How well do first-principles methods describe Sr5B4TeO14 (P4/mnc)?

Volume
- calculated, DFT-HSE06: 12.69 Å³/atom
- calculated, DFT-r2SCAN: 12.61 Å³/atom
- expt.: 12.52 Å³/atom (293 K, diffraction)